Simulation summary

Crystal & Symmetry & Case & Method & Result & lab value \\
\hline
C$_{8}$H$_{8}$OSe$_{2}$ & P-1 & - & DD-r2SCANH & calculated minimum direct band gap 3.744 eV & - \\
Sn$_{3}$Zn$_{4}$SiP$_{8}$ & C2 & - & HSE06 & calculated minimum direct band gap 2.081 eV & - \\
ZnMgSSe & Pm & biaxially strained by +0.8% in the (001) plane & DD-r2SCANH & calculated minimum direct band gap 3.750 eV & - \\
ZnAg$_{2}$SiS$_{4}$ & Pc & +3% strain applied along the [010] axis & SCAN0 & calculated minimum direct band gap 3.946 eV & unstrained ZnAg2SiS4 (monoclinic, Pc): band gap = 3.28 eV (direct) \\
C$_{10}$H$_{12}$N$_{2}$O$_{8}$S$_{2}$ & P-1 & at 2 gigapascals & rVV10 & calculated minimum direct band gap 3.431 eV & - \\
Ti$_{3}$ZnLi$_{2}$O$_{8}$ & P2$_{1}$3 & biaxially strained by +1.6% in the (001) plane & HSE06 & calculated minimum direct band gap 4.932 eV & - \\
C$_{5}$H$_{3}$I$_{2}$N & Fmm2 & - & AK13 & calculated minimum direct band gap 3.811 eV & - \\
RbCs$_{3}$OI$_{2}$ & Immm & biaxially strained by +1% in the (001) plane & PBE0 & calculated minimum direct band gap 2.715 eV & - \\
Sb$_{2}$Sc$_{2}$Se$_{3}$Te$_{3}$ & R3m & biaxially strained by -1% in the (0001) plane & HSE06+D3 & calculated minimum direct band gap 1.026 eV; E$_{strained}$ − E$_{unstrained}$ 1.863 meV per atom; ⟨σ$_{∥}$⟩ (tension positive) -1.043 GPa & - \\
scheelite-type CaMoO4 & I41/a & +2% biaxial strain in the (001) plane & SCAN & calculated minimum direct band gap 3.749 eV & unstrained CaMoO4 (I41/a): band gap = 3.87 eV (powder, optical band gap) \\
ZnCd$_{2}$Mg$_{3}$Te$_{6}$ & P-4m2 & - & HSEsol & calculated minimum direct band gap 2.208 eV; hole effective mass m$_{h}$* harmonically averaged over directions 0.320 m0 & - \\
TaGaCa$_{4}$O$_{8}$ & Cmmm & - & HSE06 & calculated minimum direct band gap 5.285 eV; median photon energy hν for optical transitions 9.870 eV & - \\
Ba$_{3}$SiS$_{4}$O & R3m & at 1.5 gigapascals & HSE06 & calculated minimum direct band gap 3.872 eV & - \\
BaAlCuS3 & Cmcm & - & HSE06 & calculated minimum direct band gap 1.736 eV & - \\
wurtzite-derived beryllium silicon nitride & - & -1.5% biaxial strain in (010), no Poisson relaxation & TASK & calculated minimum direct band gap 6.737 eV & - \\
corundum-type indium sesquioxide & - & -4.5% strain applied along the [1-100] axis & PBEsol & calculated minimum direct band gap 1.065 eV & In2O3 (Ia-3): optical gap = 3.75 eV (undoped) \\
CdNaF$_{3}$ & R3c & -2% strain applied along the [11-20] axis & DD-PBE0 & calculated minimum direct band gap 8.331 eV; median photon energy hν for optical transitions 18.15 eV & - \\
Zn$_{3}$Be$_{2}$Se$_{3}$Te$_{2}$ & Cm & - & HSE06 & calculated minimum direct band gap 2.651 eV & - \\
In$_{2}$AgLiSe$_{4}$ & I-4 & +2% biaxial strain in (100), no Poisson relaxation & PBE0 & calculated minimum direct band gap 2.344 eV & - \\
SbGaCl$_{6}$ & R-3 & - & HSE06 & calculated minimum direct band gap 3.132 eV; G$_{H}$ 18.24 GPa; polycrystalline Young's modulus (Hill) 43.91 GPa; stiffness matrix element C11 43.40 GPa; stiffness matrix element C12 4.19 GPa; stiffness matrix element C13 19.85 GPa & - \\
CdIn$_{2}$CaCl$_{6}$ & R3 & - & HSE06 & calculated minimum direct band gap 4.497 eV & - \\
Zr$_{3}$SnSr$_{2}$O$_{9}$ & P4/mmm & - & PBE0@PBE & calculated minimum direct band gap 4.752 eV & - \\
Zr2TiS2Se4 & P-3m1 & - & HSE06 & calculated minimum direct band gap 0.491 eV & - \\
Ga$_{2}$AlCu$_{4}$BS$_{8}$ & C2 & biaxially strained by -0.5% in the (001) plane & r²SCAN & calculated minimum direct band gap 1.855 eV & - \\